Computed values

* SnSTe in P3m1, nanosheet, 3 layers: r²SCAN+rVV10 density of states within about 0.2 eV of the Fermi level 0.246 states/eV per atom
* ordered W0.5Mo0.5Si2(1 0 0) in C2/m, 3.9 Å film: DFT-PBEsol surface energy 2.63 J/m²
* Cd5Se3Te2 in Imm2: DFT-PBE theoretical smallest direct gap 0.275 eV [expt.: CdSe0.6Te0.4 (hexagonal, P63mc): band gap = 1.55 eV (film, optical absorption)]
* NaBiTe2 in R-3m: SevenNet-l3i5 (machine-learned potential) volume 33.6 Å³ per atom
* MnFeGe2(1 0 0) in P21, 4.6 Å film: SevenNet-l3i5 (machine-learned potential) surface energy 0.83 J/m²
* ordered WS1.5Se0.5 in Pmn21, nanosheet, 3 layers: DFT (LDA) (remark: doubtful) ionization potential 5.67 eV
* Zr4CN3 in Cmmm: DFT-PBE lattice constant a 6.536 Å, lattice constant b 9.259 Å, lattice constant c 3.268 Å
* rock-salt SrO: rigid-ion Morse (force field) volume 17.0 Å³ per atom [expt.: volume = 17.19 Å³/atom (298 K, diffraction)]
* theta-TaN(11-20), 4.4 Å film: DFT-PBEsol density of states within about 0.2 eV of the Fermi level 1.063 states/eV per atom
* BaGeF6(11-20) in R-3m, 3.7 Å film: DFT-PBE surface energy 0.23 J/m²
* beta-cristobalite SiO2(1 1 0) in I-42d, 7.1 Å film: DFT-PBE electron affinity 4.55 eV [expt.: SiO2 (amorphous): electron affinity = 0.9 eV (298 K)]
* MgCd3Zn2S6 in P1, V_{Cd}⁰ center (site 3 of 3), 24-atom cell, from the pure elements: PBE+D3(BJ) (remark: doubtful: it includes the strain energy of another functional's geometry) defect formation energy 4.21 eV
* TiNb2MoSi8 in C222: MACE-MPA-0 (machine-learned potential) shear modulus (Hill average) 128.2 GPa, Young's modulus (Hill average) 315.9 GPa, Poisson's ratio (Hill average) 0.232
* CaMnZn2(1 0 0) in P4/nmm, 6.1 Å film: DFT-PBEsol net moment 0.64 μB per atom
* ordered AgBr0.5I0.5 in R3m: TPSS (remark: doubtful: it includes the strain energy of another functional's geometry) energy of formation -0.25 eV per atom
* CdO, (110) film, about 14 Å thick: DFT (LDA) electron affinity 5.78 eV
* ordered WTe1.5S0.5 in Cm, nanosheet, 1 layer: r²SCAN+rVV10 electron affinity 3.73 eV
* HfSSe in P3m1, nanosheet, 1 layer: DFT-PBE (remark: doubtful) electron affinity 5.06 eV
* BaPtZnGa(11-20) in R3m, 4.4 Å film: DFT-PBEsol theoretical band gap 0.00 eV
* PtNiSi2(0 1 0) in Pmc21, 17.6 Å film: r²SCAN+SOC density of states within about 0.2 eV of the Fermi level 0.411 states/eV per atom
* PbSn2O3 in Pmmn, sheet, 2 layers: DFT (LDA) ionization potential 4.73 eV
* ordered Hf0.5Ti0.5Si2(1 1 0) in F222, 6.4 Å film: DFT-PBE density of states within about 0.2 eV of the Fermi level 0.470 states/eV per atom
* CaCd2C3N6 in C2/m, (010) surface, 16.0 Å film: DFT-r2SCAN surface energy 0.55 J/m²
* TaSi2, slab cut parallel to the (0001) plane, about 9 Å thick, with W for the outermost Ta: DFT (LDA) theoretical band gap 0.00 eV